Computed values

With r²SCAN, we obtain for epsilon-hafnium dihydride (I4/mmm) an elastic shear modulus of 24 GPa and a Young's modulus of 70 GPa.
With HSE06, we obtain for Cs3Mg2F7 (I4/mmm) a theoretical direct band gap of 8.72 eV.
With HSE06, we obtain for CaCdHf₂O₆ (Pmn2₁) a theoretical direct band gap of 4.91 eV.
Calculations on Ag2LaO4 (I41/a) with GGA-PBE yield an E_form of -1.31 eV atom⁻¹.
Calculations on C15 LaOs2 (Fd-3m) with r²SCAN yield a magnetic moment per atom of 0.00 μB per atom.
Calculations on PtTh₂OCl (P3̄m1) with r2SCAN+rVV10 yield a maximum local magnetic moment of 0.10 Bohr magnetons, a magnetisation μ_0M of 0.06 T and an abs(P(E_F)) of 46 %.
With PBE force theorem, we obtain for MnCoNiGe (F-43m) (transition: Curie) a Weiss constant θ from force-theorem J_ij of 613 K, a force-theorem magnon bandwidth of 316 meV and a force-theorem spin wave stiffness coefficient of 255 meV Å².
With r²SCAN, we obtain for Li₃Tl₂Al₂F₁₁ (P1) a magnetic moment per atom of 0.00 μB per atom.
Calculations on ThHf2Te6 (R-3) with r2SCAN+rVV10 yield a magnetic moment per atom of 0.00 μB per atom.
With r²SCAN, we obtain for Mg₂MnPBr₃ (Pmm2) a maximum local magnetic moment of 3.78 Bohr magnetons, a magnetisation μ_0M of 0.00 T and an energy gain of the FM state over the most stable alternative spin configuration of -544.3 meV per magnetic atom.
With r2SCANh, we obtain for ZnBe₂O₃ (Cmc2₁) a theoretical bandgap of 5.52 eV.
Calculations on beta-beryllium nitride with r2SCAN+rVV10 yield a density of 2.71 g/cm^3, an energy relative to competing phases of 31 meV per atom and a cohesive energy of 5.48 eV atom⁻¹. Experiment gives it a density of 2.71 g/cm³ (β, hexagonal, theoretical density).
With HSE06+D3, we obtain for BeIBr (Cmc2₁) an E_form of -0.85 eV atom⁻¹.
With r2SCAN+D4, we obtain for ordered CN₂Se₀.₅S₀.₅ (Pc) a theoretical bandgap of 2.01 eV.
With GGA-PBE, we obtain for Cs3NbTe4 (Cmc21) a magnetic moment per atom of 0.00 μB per atom.
Calculations on LiYSeS (P2₁2₁2₁) with HSE06 yield a theoretical direct band gap of 2.91 eV.
Calculations on sodium holmium fluoride (NaHoF₄) (P4/nbm) with r2SCAN+rVV10 yield an E_form of -4.07 eV atom⁻¹. As measured, NaHoF4 (alloy, P-6) has a formation enthalpy of -2308 kJ/mol (298 K, oxide melt solution calorimetry).
Calculations on KNiF₄ (P4/mmm) with r2SCAN+U yield a density of 3.37 g/cm^3 and a DOS at E_F of 0.09 per eV per atom.
With r2SCAN+rVV10, we obtain for molybdenum tetrafluoride (MoF₄) (Fddd) (treated as non-magnetic) a density of 5.02 g/cm^3, a cohesive energy of 4.35 eV atom⁻¹ and a DOS at E_F of 0.599 per eV per atom. Measurements on MoF4 (phase not stated) find a cohesive energy of 4.4 eV per atom (heats of formation).
With r2SCAN+U, we obtain for CoTiSb₂O₆ (I4̄2d) a density of 4.78 g/cm^3 and an energy relative to competing phases of 73 meV per atom.
With r²SCAN, we obtain for MnPdGa₄ (F222) a maximum local magnetic moment of 3.38 Bohr magnetons, a magnetisation μ_0M of 0.00 T, an abs(P(E_F)) of 0.0 % and an energy gain of the FM state over the most stable alternative spin configuration of -120 meV per magnetic atom.
With HSE06 with spin-orbit coupling, we obtain for Pb₂Bi₄Sb₂Te₁₁ (R3̄m) an offset of the lowest direct bandgap above the fundamental bandgap (HSE06 hybrid functional with spin–orbit interaction) of 0.00 eV and a SOC-induced band gap narrowing (HSE06) of 0.60 eV.
With GGA-PBEsol, we obtain for LiTcO₃ (R3c) a volume per atom of 9.8 A^3/atom.
Calculations on boron phosphate (BPO₄) (P2/c) with HSE06 yield a theoretical bandgap of 9.31 eV.
With HSE06, we obtain for AsTeCl (P3̄m1) a theoretical direct band gap of 1.98 eV.
Calculations on elpasolite (dipotassium sodium hexafluoroaluminate) with r2SCAN0 yield a theoretical direct band gap of 10.97 eV, a density of 3.10 g/cm^3 and an energy relative to competing phases of -48 meV per atom. In the lab, it shows a density of 2.99 g/cm³ (elpasolite, measured specific gravity).
Calculations on LiSi₂BO₆ (I4̄2d) with GGA-PBE yield a theoretical bandgap of 6.02 eV.
Calculations on AgNiF₃ (C2/m) with r2SCAN+U (remark: the magnetic order is undecided) yield a magnetic moment per atom of 0.40 μB per atom.
Calculations on CsRbHfF₆ (Cc) (pH: 7) with a Pourbaix diagram (r2SCAN, with tabulated energies of ions and oxides) yield a thermodynamic driving force for aqueous decomposition at pH 7 and a potential of 1.23 V of 0.29 eV atom⁻¹, an atomic fraction lost to dissolution or gas evolution at pH 7 and 1.23 V (excluding O and H) of 89 % and a PBR based on oxygen-containing solid products (pH 7, 1.23 V) of 0.2.
Calculations on KAlF4 (P4/mmm) with r²SCAN yield a density of 2.86 g/cm^3, an energy relative to competing phases of 89 meV per atom and a cohesive energy of 4.89 eV atom⁻¹.
With GGA-PBEsol, we obtain for NaCo₃Se₆ (P3̄1m) an E_form of -0.43 eV atom⁻¹.
With HSE06, we obtain for RbVF₃ (P6₃/mmc) a theoretical direct band gap of 4.11 eV.